First-principles data

We ran DFT-HSE06 on Pt2Mo-type MoNi2 and found that its atomic volume is 11.9 Å³/atom.

When HfNi2Si2 (space group Fmmm) is calculated with MACE-MPA-0 (machine-learned potential), the atomic volume is 13.6 Å³/atom.

We ran r2SCAN+SOC on GeIr3Pt3Si2 (space group #189) and found that its atomic volume is 14.6 Å³/atom.

When WZ aluminum arsenide (uniaxial [0001] strain of -1.2%) is calculated with DFT-r2SCAN, the atomic volume is 22.7 Å³/atom. As measured, unstrained AlAs (F-43m) has a volume of 22.67 Å³/atom (diffraction).

We ran DFT-PBEsol on CaMg6Y (space group #123) and found that its atomic volume is 25.6 Å³/atom.

When MnPd2PtO6 (space group Cmmm) (-0.75% biaxial strain in the (001) plane) is calculated with DFT-HSE06, the atomic volume is 11.0 Å³/atom.

When NiSe2 (space group P-3m1) (+1.2% biaxial strain in the (0001) plane) is calculated with vdW-DF-cx, the atomic volume is 18.4 Å³/atom. Experiment gives unstrained NiSe2 (Pa-3) a volume of 17.67 Å³/atom (diffraction).

When BiIZn (space group #63) (uniaxial [001] strain of -0.8%) is calculated with MACE-MPA-0+D3(BJ) (machine-learned potential), the atomic volume is 34.2 Å³/atom.

We ran DFT-PBEsol on ordered GaSe0.5S1.5 (space group #1) and found that its atomic volume is 21.6 Å³/atom.

We ran DFT-PBEsol on YScV2O8 (space group I-4) and found that its atomic volume is 10.9 Å³/atom.

When CuLa2Pd (space group #123) is calculated with AM05, the atomic volume is 23.4 Å³/atom.

We ran rev-vdW-DF2 on Au2InSb2Sn (space group #160) and found that its atomic volume is 26.5 Å³/atom.